{"formula": "CeOBr2", "sg": "P63/mmc", "xc": "strained cells' stresses (r2SCAN+rVV10)", "input longitudinal modulus for the AMSET calculation [GPa]": 68}
{"formula": "ordered Hg0.5Zn0.5SiP2", "sg": "I-4", "xc": "r2SCAN meta-GGA", "net spin moment [Bohr magnetons per atom]": 0.0}
{"formula": "B2 ScAl", "case": "(211) facet", "xc": "r2SCAN meta-GGA", "surface energy per unit area [J/m²]": 1.5}
{"formula": "CdP4", "sg": "P41212", "xc": "r2SCAN+rVV10", "calculated density [g/cm3]": 3.85, "cohesive energy [eV atom⁻¹]": 3.23, "experiment": "CdP4 (monoclinic, P21/c): density = 3.9 g/cm³"}
{"formula": "SrRhBi2", "sg": "Immm", "case": "(101) facet", "xc": "r2SCAN+rVV10", "surface energy per unit area [J/m²]": 0.8}
{"formula": "CrBO3", "sg": "R-3c", "xc": "r2SCAN+U", "volume per atom [Å³ per atom]": 9, "experiment": "volume = 8.59 Å³/atom (diffraction)"}
{"formula": "PaRhAl5", "sg": "P4/mmm", "xc": "r2SCAN meta-GGA", "ΔEf [eV atom⁻¹]": -0.6}
{"formula": "Sr2V3O9", "sg": "Cc", "xc": "r2SCAN meta-GGA", "bulk elastic modulus [GPa]": 90}
{"formula": "SrZrO3", "sg": "Cmcm", "case": "(101) surface", "xc": "r2SCAN meta-GGA", "surface energy per unit area [J/m²]": 1.3}
{"formula": "TiMn", "sg": "Pm-3m", "case": "j: 1.2, double counting: fixed, bands: r2scan, kelvin: 600", "xc": "r2SCAN+DMFT at 600 K with J = 1.2 eV and a fixed double counting, paramagnetic, with an assumed rate for phonons", "remark": "with mostly assumed scattering", "ρ (paramagnetic, DMFT, T = 600 K) [μΩ·cm]": 41}
{"formula": "Ti3C2Sb", "sg": "P63/mmc", "xc": "r2SCAN meta-GGA", "volume per atom [Å³ per atom]": 13}
{"formula": "Sc6MnBi2", "sg": "P-62m", "xc": "DFT (PBEsol)", "shear modulus μ [GPa]": 47, "Young's modulus E [GPa]": 115}